Simulation summary

| Formula | Space group | Method | Remark | Result | expt. |
|---|---|---|---|---|---|
| Sn4Zn2S3Se3 | P3m1 | r²SCAN+SOC | doubtful: the gap is so narrow that the bands may be inverted | mean electron mass 1.03 electron masses | - |
| orthorhombic titanium dioxide | Pmmn, No. 59 | MS1 | - | volume 11.9 Å³ per atom | TiO2 (P42/mnm): volume = 10.41 Å³/atom (diffraction) |
| rhombohedral AgMgF3 | R-3, No. 148 | PBEsol | - | volume 13.3 Å³ per atom | - |
| orthorhombic AgCuFr2S4 | Amm2, No. 38 | HISS | - | elastic Debye temperature 117.7 K | - |